Simulation summary

[HSEsol] FeCl₃ (ferric chloride), freestanding sheet (remark: not the ground state): total magnetic moment per atom = 1.25 μB/atom
[DFT-HSE06] orthorhombic Sc₂VAsO₈ in Amm2, +1.5% biaxial strain parallel to (001): calculated lowest direct band-gap energy E_dir = 4.975 eV, optical transition energy (median) = 9.598 eV, E_strained − E_unstrained = 3.242 meV per atom, direction-averaged in-plane stress σ_ip (positive for tension) = 2.797 GPa
[r2SCAN+rVV10] alpha-krypton difluoride: electron effective mass = 1.03 m₀
[HSE03] tetragonal CaCo₂As₂ in I4/mmm: cell volume per atom = 16.1 Å3/atom
[SCAN+rVV10] tetragonal AlMo in I4₁/amd: density of states within about 0.4 eV of the Fermi energy = 0.344 states/eV per atom, energy difference ΔE with respect to the C2/m phase = -64.67 meV per atom
[r2SCAN+rVV10] monoclinic C₁₀H₄N₄S₄ in P2₁/c, pressure: 6 GPa: cell volume per atom = 10.3 Å3/atom; vs expt.: C10H4N4S4 (P21/c) at ambient pressure: volume = 13.06 Å³/atom (291 K, diffraction)
[DFT-PBEsol] GaAl2PAs2 in Imm2, -1% biaxial strain in the (100) plane: total (electronic + ionic) dielectric constant = 12.0
[r2SCAN+rVV10] triclinic C₈H₁₂Cl₄N₄O₂V₂ in P1̄, pressure: 1 GPa: total magnetic moment per atom = 0.06 μB/atom
[DFT (LDA)] SiGeS4 in P-3m1: cell volume per atom = 18.1 Å3/atom
[vdW-DF] Ti2ZnN in P63/mmc, +1.12% shear strain between [0001] and [11-20]: density of states within about 0.2 eV of the Fermi energy = 0.591 states/eV per atom, E_strained − E_unstrained = 0.490 meV per atom, tangential stress = 0.997 GPa
[DFT-r2SCAN] GaSiO3 in P-31m, +0.75% shear strain between [1-100] and [0001]: orientationally averaged effective hole mass (harmonic average) = 0.604 m₀, E_strained − E_unstrained = 0.059 meV per atom, tangential stress = 0.222 GPa
[MS1] CrB-type scandium monosilicide in Cmcm: cell volume per atom = 18.3 Å3/atom